[HSE12] Hf2STe3 [C2/m], atomically thin sheet, number of layers: 1: calculated smallest direct gap = 0.492 eV
[r²SCAN+D3(BJ)] magnesium cadmium iodide (MgCdI4) [P2/m]: calculated smallest direct gap = 2.533 eV
[evGW0@r²SCAN] thallium chloride (TlCl) [Fm-3m]: calculated smallest direct gap = 4.145 eV [expt.: TlCl (Pm-3m): smallest direct gap = 3.42 eV]
[HSE06@PBE] 2H-WS2, atomically thin sheet, number of layers: 1: calculated smallest direct gap = 2.351 eV [expt.: bulk WS2 (P63/mmc): smallest direct gap = 1.97 eV (spectroscopic ellipsometry)]